{"compound": "rhombohedral Hf3Ti3Te4Se2", "space_group": "R32, No. 155", "system": "2 + 2 superlattice", "method": "DFT (PBEsol)", "calculated band gap [eV]": 0.00}
{"compound": "A15 triniobium tin", "method": "r2SCAN+D3(BJ)-ATM", "calculated band gap [eV]": 0.00, "expt.": "band gap = 0 eV (A15, a metal, no gap)"}
{"compound": "WFe3", "space_group": "Cmcm", "method": "DFT (PBEsol)", "calculated band gap [eV]": 0.00}
{"compound": "monoclinic ordered KIn0.5Ga0.5S2", "space_group": "C2, No. 5", "system": "1 + 1 superlattice", "method": "M08-HX", "calculated band gap [eV]": 4.95}
{"compound": "tetragonal SrMgCoGa2", "space_group": "P4/mmm, No. 123", "method": "HISS", "calculated band gap [eV]": 0.00}
{"compound": "orthorhombic CdTiAlGa", "space_group": "Pmmm, No. 47", "system": "1 + 1 superlattice", "method": "HSE06 hybrid DFT", "calculated band gap [eV]": 0.00}
{"compound": "tetragonal BeAlGaTe4", "space_group": "I-4, No. 82", "system": "1 + 1 superlattice", "method": "DFT (PBEsol)", "calculated band gap [eV]": 0.75}
{"compound": "HfZrCu2SnSiP2", "space_group": "Pmm2", "system": "1 + 1 superlattice", "method": "HSE06 hybrid DFT", "calculated band gap [eV]": 0.00}
{"compound": "monoclinic PdCuTe2Se2", "space_group": "P2, No. 3", "system": "2 + 2 superlattice", "method": "DFT (PBEsol)", "calculated band gap [eV]": 0.00}
{"compound": "hexagonal Fe4MnCoPt2", "space_group": "P-6m2, No. 187", "system": "1 + 1 superlattice", "method": "r2SCAN meta-GGA", "calculated band gap [eV]": 0.00}
{"compound": "trigonal Pb2H2O2ClBr", "space_group": "P3m1, No. 156", "method": "HSE06 hybrid DFT", "calculated band gap [eV]": 4.04}
{"compound": "trigonal In2AlGaN3As", "space_group": "P3m1, No. 156", "system": "1 + 1 superlattice", "method": "r2SCAN meta-GGA", "calculated band gap [eV]": 0.00}
{"compound": "tetragonal ordered CaPd2Sn0.5Ge0.5Si", "space_group": "P4mm, No. 99", "system": "1 + 1 superlattice", "method": "optB88-vdW", "calculated band gap [eV]": 0.00}
{"compound": "CdTe", "space_group": "P63/mmc", "method": "HSE06 hybrid DFT", "calculated band gap [eV]": 0.00, "expt.": "CdTe (phase not stated): band gap = 1.5 eV (unstressed)"}
{"compound": "USbTe", "space_group": "P4/nmm", "method": "TM", "calculated band gap [eV]": 0.00, "expt.": "band gap = 0 eV (a metal, no gap)"}
{"compound": "rhombohedral Sc2Ru3Co", "space_group": "R-3m, No. 166", "method": "LDA+SOC", "calculated band gap [eV]": 0.00}
{"compound": "orthorhombic AgAu", "space_group": "Pmma, No. 51", "system": "1 + 1 superlattice", "method": "DFT-LDA", "calculated band gap [eV]": 0.00}
{"compound": "Ni2Pd2GeSi", "space_group": "P4mm", "system": "1 + 1 superlattice", "method": "MS2", "calculated band gap [eV]": 0.00}
{"compound": "tetragonal scandium nitride (ScN)", "space_group": "P4_2/mnm, No. 136", "method": "evGW@r2SCAN", "calculated band gap [eV]": 3.49, "expt.": "ScN (Fm-3m): band gap = 0.9 eV"}
{"compound": "orthorhombic ordered Cs0.5Rb1.5PtBi2", "space_group": "Amm2, No. 38", "method": "HSE06 hybrid DFT", "calculated band gap [eV]": 0.80}
{"compound": "monoclinic V2CoIrNi2Si6", "space_group": "Pc, No. 7", "system": "2 + 2 superlattice", "method": "HSE06 hybrid DFT", "calculated band gap [eV]": 0.56}
{"compound": "tetragonal Sc4Au2TlCd", "space_group": "P4/mmm, No. 123", "system": "1 + 1 superlattice", "method": "HSE06 hybrid DFT", "calculated band gap [eV]": 0.00}
{"compound": "triclinic LiCuSiS3", "space_group": "P1, No. 1", "system": "1 + 1 superlattice", "method": "HSE06 hybrid DFT", "calculated band gap [eV]": 2.99}
{"compound": "orthorhombic ordered In2Te0.25Se0.25S0.5", "space_group": "Pmm2, No. 25", "system": "1 + 1 superlattice", "method": "optB88-vdW", "calculated band gap [eV]": 0.00}
{"compound": "monoclinic bismuth niobate (BiNbO4)", "space_group": "P2/c, No. 13", "method": "HSE06 hybrid DFT", "calculated band gap [eV]": 3.34, "expt.": "BiNbO4 (phase not stated): band gap = 2.6 eV"}
{"compound": "monoclinic ZrSnPt2S2Se6", "space_group": "Pm, No. 6", "system": "2 + 2 superlattice", "method": "HSE06+D3(BJ)", "calculated band gap [eV]": 1.02}
{"compound": "tetragonal Ba2MgZnN", "space_group": "P4/mmm, No. 123", "method": "HSE06 hybrid DFT", "calculated band gap [eV]": 0.00}
{"compound": "cubic barium stannate", "space_group": "Pm-3m, No. 221", "method": "HSE06@PBE", "calculated band gap [eV]": 2.61, "expt.": "band gap = 2.99 eV (cubic perovskite, single crystal, 300 K, optical absorption)"}
{"compound": "LaCePt8", "space_group": "P4/nmm", "system": "2 + 2 superlattice", "method": "LDA+SOC", "calculated band gap [eV]": 0.00}
{"compound": "monoclinic ordered Ba0.5Sr0.5CuSi2", "space_group": "C2/m, No. 12", "system": "2 + 2 superlattice", "method": "DFT (PBEsol)", "calculated band gap [eV]": 0.00}
{"compound": "orthorhombic MnCu", "space_group": "Pmmm, No. 47", "system": "1 + 1 superlattice", "method": "r2SCAN meta-GGA", "calculated band gap [eV]": 0.00}
{"compound": "orthorhombic IrIn4", "space_group": "Fmmm, No. 69", "method": "DFT (PBEsol)", "calculated band gap [eV]": 0.00}